DFT results

compound, symmetry, system, expt., theory, remark, result
KAgZrF6, "P312, #149", -, -, PBEsol, -, incompressibility 22 GPa
barium metaniobate, "C2/m, #12", -, "BaNb2O6 (C2221): band gap = 3.84 eV (powder, diffuse reflectance)", PBEsol, -, calculated lowest direct band-gap energy E_dir 3.535 eV
W4AlC, "I422, #97", -, -, r2SCAN, -, crystallographic density Dx 15.93 g/cm³; ⟨dNN⟩ 2.447 Å; mean separation ⟨d⟩ between aluminum and its 10 closest neighbors 2.462 Å; mean separation ⟨d⟩ between carbon and its 10 closest neighbors 2.462 Å
HfSn4S6Se4, "P3m1, #156", -, -, r²SCAN+D3(BJ)-ATM, -, average volume per atom 24 Å³ per atom
LuScCS, "R3m, #160", -, -, HSE06, doubtful, calculated lowest direct band-gap energy E_dir 0.999 eV
Na2LaBiTeS3, "Pm, #6", -, -, PET-OMat-S (machine-learned potential), -, average volume per atom 27 Å³ per atom
LaAsO4, I41/amd, on the lattice of InAsO4, -, PBEsol, -, static dielectric constant ε0 11
Au5BiF8, C2/m, -, -, SOGGA11, -, calculated band gap 1.0 eV